Within r2SCAN, TaNbCuAl3 (R3m, #160) (+2% [1-100] uniaxial strain, lateral dimensions fixed) is found to have a strain energy Es of 6.004 meV per atom and a uniaxial stress (tension positive) of 6.251 GPa. Within LDA, SiSn (P-6m2, #187) (-0.8% isotropic strain within the (0001) plane) is found to have a mean atomic volume of 25.8 Å3/atom. Cd4MgSe4Te (Imm2, #44) was studied in HSE06 (remark: without LO-TO splitting), where its maximum zone-center phonon frequency (no LO-TO splitting) equals 293 cm^-1. Within PBEsol, Sr2InO4 (I4/mmm) is found to have an E_form of -2.09 eV per atom. fluorite-type SrBr2 was studied in HSE06+D3, where its theoretical band gap equals 5.37 eV. Mg4Te2SSe (Pmm2) was studied in r2SCAN (remark: doubtful), where its reciprocal of the direction-averaged inverse hole effective mass equals 0.723 m0. ZrZnAl2 (P4/mmm, #123) was studied in HSE06, where its N(E) within ~0.2 eV of EF equals 0.203 states/eV per atom. Within PET-OMat-S (machine-learned potential), LiSbTe2 (R-3m, #166) (remark: without LO-TO splitting) is found to have a maximum zone-center phonon frequency (no LO-TO splitting) of 211 cm^-1. Ga2AlPAs2 (P3m1) was studied in r2SCAN, where its cell parameter a equals 3.959 Å, its c equals 9.698 Å, its crystal density equals 4.379 g/cm^3, its avg. NN distance rNN equals 2.409 Å, its shortest center-to-vertex distance in the Ga coordination polyhedron equals 2.372 Å and its first-shell Ga bond distance (max.) equals 2.446 Å. W2TiMoSi4 (Pm, #6) was studied in r2SCAN, where its E_form equals -0.29 eV per atom. Within WC, CaLu2S3 (P-3m1, #164) is found to have a N(E) within ~0.2 eV of EF of 0.308 states/eV per atom. ErCu4In (F-43m, #216) was studied in HSE06, where its theoretical band gap equals 0.00 eV. Experiment gives Sn3PO4F3 (R3) a highest zone-centre phonon of 1058 cm⁻¹ (powder, FTIR absorption in KBr). Sn3PO4F3 (R3, #146) was studied in r2SCAN (remark: without LO-TO splitting), where its maximum zone-center phonon frequency (no LO-TO splitting) equals 1046 cm^-1. Within AM05, LaHf2Cd3In6 (C2/m) (on the lattice of LaHf2Zn3In6) is found to have a N(E) within ~0.4 eV of EF of 0.358 states/eV per atom. MgHgTe2 (P-4m2, #115) was studied in vdW-DF-cx (remark: without LO-TO splitting), where its maximum zone-center phonon frequency (no LO-TO splitting) equals 247 cm^-1. Within PBEsol, Ca3MgAg5La3 (Imm2, #44) is found to have a crystal density of 5.882 g/cm^3, an avg. NN distance rNN of 3.176 Å, a cell parameter a of 5.255 Å, a b of 15.79 Å, a c of 7.491 Å and an average distance from Mg to its 8 nearest neighbors of 3.291 Å. When unstrained WSe2 (P63/mmc) is measured, the smallest direct gap is 1.62 eV (spectroscopic ellipsometry). 2H-WSe2 (-1% strain applied along the [11-20] axis) was studied in HSE06+D3(BJ), where its theoretical direct band gap equals 2.001 eV. Within PBEsol, Ca2PdO4 (Cmmm, #65) is found to have a mean atomic volume of 14.1 Å3/atom. Within HSE12, SnGe2 (P-3m1, #164) (+1% isotropic strain within the (0001) plane) is found to have a theoretical band gap of 0.00 eV. Within rVV10, SnPtS3Se (Cm) (remark: without LO-TO splitting) is found to have a maximum zone-center phonon frequency (no LO-TO splitting) of 305 cm^-1. Within r2SCAN, Ag2InGaO4 (P-6m2) is found to have a theoretical direct band gap of 1.609 eV. Sc4In2AlN7 (R3m) was studied in r2SCAN, where its theoretical direct band gap equals 2.124 eV. V2In (I4/mmm, #139) was studied in PBEsol, where its bulk elastic modulus equals 147 GPa. ZrHf3Al2C2 (P3m1) (on the lattice of ZrNb3Al2C2) was studied in r2SCAN, where its ab-plane electron-phonon resistivity at 300 K equals 12.29 uOhm cm, its phonon resistivity ρph parallel to c at T = 300 K equals 40.46 uOhm cm, its dimensionless electron–phonon coupling λel-ph equals 0.254 and its conduction-electron mean free path at 300 K equals 10.17 nm. Within PET-OMAD-S (machine-learned potential), InCdBiCl6 (P312, #149) is found to have a mean atomic volume of 30.9 Å3/atom. In experiments on unstrained GaAs (F-43m), the volume is 22.59 Å³/atom (diffraction). Within SevenNet-l3i5 (machine-learned potential), SC16 GaAs (Pa-3, #205) (+2% strain applied along the [001] axis) is found to have a mean atomic volume of 22.1 Å3/atom. Within HSE03, PdNi2AgSn2 (Cmmm, #65) (remark: without LO-TO splitting) is found to have a maximum zone-center phonon frequency (no LO-TO splitting) of 244 cm^-1. Ga2Te3 (I41md, #109) was studied in LDA, where its mean atomic volume equals 33.5 Å3/atom. TeO2 (P42/mbc, #135) was studied in r2SCAN+D3(BJ), where its lowest zone-center optical phonon frequency (negative if imaginary) equals -69.03 cm^-1. BiAsTe2S (P2/m, #10) was studied in r2SCAN+D3(BJ), where its conduction-band effective mass equals 0.11 m0. Within TM, BeMgZn2Te4 (P-42m, #111) is found to have a mean atomic volume of 27.5 Å3/atom. CdHg2ZnS4 (Cm, #8) (-1.5% strain applied along the [100] axis) was studied in PET-OMat-S (machine-learned potential), where its strain energy Es equals 1.247 meV per atom and its uniaxial stress (tension positive) equals -1.061 GPa.